B1 KI, on the r2SCAN+rVV10 structure
functional: r2SCAN+rVV10 with independent particles and G0W0's gap, where absorption reaches 1 per μm
calculated opt. band gap: 6.59 eV
experiment: band gap = 6.3 eV (rocksalt, 80 K, direct, Γ15(3/2)-Γ1 interband threshold, optical absorption)

Bi3CsSe5 (Pnma, no. 62), on the r2SCAN+rVV10 structure
functional: r2SCAN+rVV10 with independent particles and HSE06's gap, where absorption reaches 1 per μm
remark: by direct transitions alone, 0.16 eV above the indirect gap
calculated opt. band gap: 1.64 eV

α-Ta2SrO6, on the r2SCAN structure
functional: G0W0 and the Bethe-Salpeter equation, for the lowest exciton, which may be dark or indirect
calculated opt. band gap: 4.64 eV
experiment: band gap = 4.4 eV (powder, diffuse-reflection absorption spectroscopy)

alpha-BiB3O6, on the r2SCAN structure
functional: r2SCAN with independent particles and G0W0's gap, where absorption reaches 1 per μm
remark: by direct transitions alone, 0.62 eV above the indirect gap
calculated opt. band gap: 7.00 eV
experiment: band gap = 4.55 eV (single crystal)